Calculated properties

crystal	space group	method	volume [Å³/atom]	measured
PbCaSr2O	P4/mmm, tetragonal	PBE+D3(BJ)	25.6	-
Pd2LaSb2	P4/nmm, tetragonal	PET-OMat-S (machine-learned potential)	23.3	-
PbZrBa2O6	I4/m, tetragonal	DFT (PBEsol)	15.0	-
AlGaAsP	I212121, orthorhombic	DFT-LDA	21.2	-
NaZnSb	P4/nmm	DFT (PBEsol)	23.8	volume 24.61 Å³/atom (diffraction)
PtNi3GeSi3	Pm, monoclinic	SevenNet-0 (machine-learned potential)	13.4	-
GeSi2	C2/m	DFT (PBE)	21.5	-
beta-Lu2Si2O7	-	DFT (PBEsol)	12.5	volume 12.51 Å³/atom (293 K, diffraction)
HfTiO4	P2/c	DFT (PBE)	12.8	-
MoZrLiNaO6	R3, rhombohedral	DFT (PBE)	11.8	-
PbSb2O6	P-31m	MACE-MPA-0 (machine-learned potential)	15.3	volume 14.49 Å³/atom (diffraction)
NiFeGeSi	P21, monoclinic	DFT (PBE)	12.0	-
Ti2VHfSi8	Cm, monoclinic	DFT (PBEsol)	14.1	-
ordered In0.5Ga0.5N	P-4m2, tetragonal	SevenNet-l3i5+D3(BJ) (machine-learned potential)	13.5	-
antifluorite SnMg2	Fm-3m, cubic	PET-OMat-S (machine-learned potential)	26.3	volume 25.80 Å³/atom (diffraction)
Al4GaInAs6	C222, orthorhombic	GFN1-xTB (tight binding)	22.6	-
Cd4BeSe2Te3	Cm, monoclinic	DFT (PBEsol)	28.8	-
AuPtNb6	Pm-3, cubic	DFT (PBEsol)	17.2	-
PbTiO3	R3m	DFT (PBE)	12.9	PbTiO3 (P4mm): volume 12.67 Å³/atom (158 K, diffraction)
Ti2CN	Pmmn, orthorhombic	SevenNet-0 (machine-learned potential)	9.9	-
Cu	Fm-3m	DFT (PBE)	12.0	volume 11.81 Å³/atom (diffraction)
MnFeTe2	P-3m1	DFT (PBE)	19.9	-
ordered Cd0.5Hg0.5Cl2	C2/m, monoclinic	PET-OMat-S+D3(BJ) (machine-learned potential)	25.7	-
CsKB6H6	F-43m	PET-OMat-S (machine-learned potential)	14.8	-
VTiSi4	Amm2, orthorhombic	MACE-MPA-0 (machine-learned potential)	13.5	-
V6BiSb3	R3m	DFT (r2SCAN)	18.0	-
GaTiO3	R3c, rhombohedral	SevenNet-0 (machine-learned potential)	10.6	-
BiAgCs2Br6	P4/mmm, tetragonal	DFT (PBEsol)	35.9	-
zinc-blende Si0.5Ge0.5	-	DFT-LDA	20.9	-
TiVWNbO8	Pmmm	DFT (PBEsol)	10.7	-
PbGeCSi	R3m, rhombohedral	PET-OMat-S (machine-learned potential)	20.5	-
GaAl3Sb2As2	Pm	DFT (PBEsol)	25.9	-